crystal  symmetry  system  method  remark  result  measured
rhombohedral Pt$_{3}$Pd$_{2}$Ni$_{2}$  R3m  -  PW91  -  electronic DOS in a window of about ±0.2 eV centered on the Fermi energy 1.662 states/eV per atom; spin polarisation near the Fermi level -48.42 %; maximum local spin moment 0.858 μB  -
MoHfSe3Te  P3m1  shear strain of +3.38% between the [11-20] and [0001] directions  r2SCAN+rVV10  -  mean distance to the closest neighbouring atom 2.636 Å; shortest Te–neighbor distance in the first coordination shell 2.870 Å; maximum first-shell bond length around tellurium 2.879 Å  -
hexagonal NbSn$_{3}$S$_{8}$  P$\bar{6}$m2  cell parameters taken from NbSn$_{3}$Se$_{8}$  PBE+D3(BJ)  doubtful  electronic DOS in a window of about ±0.4 eV centered on the Fermi energy 0.365 states/eV per atom  -
rhombohedral Zn$_{3}$InScO$_{6}$  R3m  cell parameters taken from Zn$_{3}$InAlO$_{6}$  LDA  -  hole effective mass (harmonic mean over directions) 1.298 m_e  -
tetragonal CuInGeS$_{4}$  I$\bar{4}$  biaxially strained by -2.4% in the (001) plane  LDA  -  average volume per atom 20.5 Å³/atom  -
tetragonal LuMn$_{4}$Al$_{8}$  I4/mmm  -  revPBE  -  heat of formation -0.33 eV/atom  -
Bi2FeAlO6  P4/mmm  at 4.5 GPa  PBEsol  -  average volume per atom 10.5 Å³/atom  -
trigonal zinc silicon diphosphide (ZnSiP$_{2}$)  P3m1  -  PBE  -  average volume per atom 19.6 Å³/atom  -
rhombohedral cadmium tin diarsenide (CdSnAs$_{2}$)  R$\bar{3}$m  -  PBE+D3(BJ)  -  average volume per atom 22.8 Å³/atom  -
hexagonal calcium digermanide (CaGe$_{2}$)  P6$_{3}$mc  biaxially strained by +2% in the (0001) plane  PBEsol  -  electronic DOS in a window of about ±0.2 eV centered on the Fermi energy 0.132 states/eV per atom; strain energy 6.365 meV per atom; average in-plane stress (tensile positive) 2.263 GPa  -
hexagonal Ru$_{2}$Co  P6$_{3}$/mmc  -  r2SCAN  -  electronic DOS in a window of about ±0.2 eV centered on the Fermi energy 0.883 states/eV per atom; spin polarisation near the Fermi level -8.65 %; maximum local spin moment 1.632 μB  -
PtTe  R-3m  +2% uniaxial strain along [1-100]  PBE+D3(BJ)  -  cell parameter along the c axis 19.50 Å; ρ$_{calc}$ 11.96 g cm⁻³; mean distance to the closest neighbouring atom 2.609 Å; shortest Te–neighbor distance in the first coordination shell 2.609 Å; maximum first-shell bond length around tellurium 2.611 Å; average transverse strain -0.812 %  unstrained PtTe (R-3m): a = 3.963, c = 19.98 Å (diffraction)
Ge2Sn5C5  P3m1  -  rev-vdW-DF2  -  heat of formation 1.18 eV/atom  -
Pb6W2O10Br3Cl  Amm2  -  PBE  -  maximum first-shell bond length around tungsten 1.939 Å  -
FeB-type YPt  Pnma  -  PBEsol  -  average volume per atom 21.4 Å³/atom  -
Al3GaO6  R3  -  PBE0@PBE  -  computed band gap 7.07 eV  Al3GaO6 (alloy, R-3c): band gap = 7.88 eV (film, XPS energy-loss onset)